Simulation summary

DFT (LDA) predicts that PdPtNi6 (P-6m2, No. 187) (moments aligned ferromagnetically) has a magnetic moment per atom of 0.6 Bohr magnetons per atom.

BEEF-vdW gives NbSeS (Pm, No. 6) a N(E) within ~0.4 eV of E_F of 0.599 states/eV per atom.

BLYP predicts that tetragonal VIr has a N(E) within ~0.2 eV of E_F of 1.190 states/eV per atom, an average band velocity magnitude at E_F of 4.129 10⁵ m/s, a polycrystalline shear modulus in the Voigt-Reuss-Hill approximation of 98.84 GPa, an E_VRH of 261.2 GPa, an elastic tensor component C11 of 413.4 GPa and an elastic tensor component C12 of 116.7 GPa.

r2SCAN+D3(BJ)-ATM gives ZrMoSi2C4 (P3m1, No. 156) (P3m1 configuration, 10% heteroatomic pairs) (remark: doubtful: the average over energy may be far from the value at the Fermi level itself, and can even change the other way) a N(E) within ~0.4 eV of E_F of 0.264 states/eV per atom.

DFT (r2SCAN) gives YZnAl4 (F-43m, No. 216) a heat of formation of -0.1 eV atom⁻¹.

DFT (r2SCAN) gives Nb9AsO25 (P4/n, No. 85) (uniaxially strained by -1.5% along [110]) a theoretical band gap of 2.7 eV.

r2SCAN+D3(BJ) gives C2H2N2Se (Pnma, No. 62) a m_h* (harmonic average over directions) of 3.053 m₀.

DFT (r2SCAN) gives Zr2PdSi2 (Immm, No. 71) (uniaxially strained by +1% along [010]) a volume per atom of 17 A^3/atom.

GFN1-xTB (tight binding) gives hexagonal diamond Si (P63/mmc) (+2.25% shear strain between [11-20] and [0001]) a m_h* (harmonic average over directions) of 0.374 m₀, an E(ε) − E(0) of 1.207 meV atom⁻¹ and a τ_shear of 0.782 GPa. When unstrained Si (Fd-3m) is measured, the hole mass is 0.55 m_e (density-of-states).

HSE06+D3(BJ) predicts that C18H8N4Te2 (C2/m, No. 12) ((001) plane strained biaxially by +2%, remaining dimensions unchanged) has a theoretical band gap of 0.0 eV.

MACE-MPA-0 (machine-learned potential) predicts that BaScGa2O6 (R-3, No. 148) has an elastic tensor component C44 of 12.94 GPa, a polycrystalline Poisson's ratio ν (Hill average) of 0.359, an aggregate compressional wave velocity V_P of 5.559 km/s, a polycrystalline transverse sound velocity of 2.608 km/s and an elastic-constant Debye temperature T_D of 348.1 K.

DFT (r2SCAN) gives Sn2BiSbS5 (Cmc21) a volume per atom of 27 A^3/atom.

HISS gives HgSnBi2 (Fm-3m, No. 225) a theoretical band gap of 0.0 eV.

HSE06+D3(BJ) gives SnPt2Se6 (C2/m, No. 12) (uniaxially strained by +0.5% along [010]) a theoretical min. direct gap of 1.535 eV.

DFT (r2SCAN) predicts that magnesium aluminate spinel (uniaxially strained by +0.75% along [111]) has a median photon energy hν for optical transitions of 13.85 eV, an E(ε) − E(0) of 0.550 meV atom⁻¹ and a uniaxial stress (tension positive) of 2.796 GPa.

PET-OMAD-S (machine-learned potential) predicts that Cd2Zn8Se3STe6 (Pm) (remark: without LO-TO splitting) has an ω_max(Γ) of 292 cm^-1.

DFT (r2SCAN) gives Hg3Cd2Se5 (R-3m, No. 166) (remark: doubtful: the average over energy may be far from the value at the Fermi level itself, and can even change the other way) a N(E) within ~0.2 eV of E_F of 0.402 states/eV per atom.

hybrid DFT (HSE06) gives BTe (Fmm2, No. 42) (shear strain of +3.38% between the [010] and [100] directions) a theoretical band gap of 2.0 eV.

DFT (r2SCAN) predicts that RbTlZn2Sb2 (P-3m1) has a polycrystalline shear modulus in the Voigt-Reuss-Hill approximation of 19.52 GPa, an E_VRH of 48.38 GPa, an elastic tensor component C11 of 83.63 GPa, an elastic tensor component C12 of 29.44 GPa and an elastic tensor component C13 of 13.19 GPa.

DFT (PBEsol) predicts that tantalum diarsenide (TaAs2) (C2/m, No. 12) ((001) in-plane biaxial strain of -2%) has an E(ε) − E(0) of 14.74 meV atom⁻¹ and a ⟨σ_∥⟩ (tension positive) of -6.704 GPa.

AM05 predicts that NaAg3ZrSe2S2 (Cmm2) has a median photon energy hν for optical transitions of 4.760 eV.

DFT (r2SCAN) gives Ag2CuSiS2Se2 (C2, No. 5) a theoretical density of 5.091 g cm⁻³, an average nearest-neighbor distance of 2.285 Å, a cell parameter a of 13.08 Å, a unit-cell edge length b of 5.376 Å, a lattice parameter c of 5.389 Å and an angle between the a and c axes of the conventional cell of 114.3 °.

DFT (r2SCAN) gives RbCdSbCl6 (P312, No. 149) ((0001) in-plane biaxial strain of +2.4%) an E(ε) − E(0) of 3.444 meV atom⁻¹ and a ⟨σ_∥⟩ (tension positive) of 0.738 GPa.

MS-PBEl predicts that HfNb2MoC4 (C2/m) (+1.5% uniaxial strain along [001], other dimensions held) has a N(E) within ~0.2 eV of E_F of 0.405 states/eV per atom, an E(ε) − E(0) of 3.498 meV atom⁻¹ and a uniaxial stress (tension positive) of 6.742 GPa.

WC gives MoW2Ge (Ama2, No. 40) a N(E) within ~0.2 eV of E_F of 0.479 states/eV per atom.

PET-OMat-S (machine-learned potential) predicts that HfFePtSi2 (I-4m2) has a bulk modulus of 186 GPa.

HSE06+D3 gives C10H10F6IN2P (C2/m, No. 12) a cell parameter a of 13.63 Å, a unit-cell edge length b of 6.717 Å, a lattice parameter c of 8.261 Å, a theoretical density of 1.959 g cm⁻³, an average nearest-neighbor distance of 1.261 Å and an angle between the a and c axes of the conventional cell of 105.4 °. Experimentally, C10H10F6IN2P (C2/m) has a = 13.683, b = 6.749, c = 8.405 Å (single crystal, 170 K, single-crystal X-ray diffraction, on the paper's own axes).

WC gives MnAu6Cd (C2/m, No. 12) a N(E) within ~0.2 eV of E_F of 0.358 states/eV per atom, a spin polarisation near the Fermi level of -21.00 % and a largest atomic spin magnetic moment of 3.893 μ_B.

DFT (r2SCAN) predicts that Ni3Bi (I4/mmm, No. 139) has a lowest zone-center optical phonon frequency (negative if imaginary) of 111.6 cm^-1.

DFT (r2SCAN) predicts that TiTa2CrN4 (R3m) has a N(E) within ~0.2 eV of E_F of 0.393 states/eV per atom, a spin polarisation near the Fermi level of -2.31 % and a largest atomic spin magnetic moment of 2.465 μ_B.

DFT (LDA) predicts that C4H12Si (Pnma) has a m_h* (harmonic average over directions) of 2.058 m₀.

MACE-MPA-0 (machine-learned potential) gives Rh2CuAl (P2/m, No. 10) a lowest zone-center optical phonon frequency (negative if imaginary) of 72.46 cm^-1.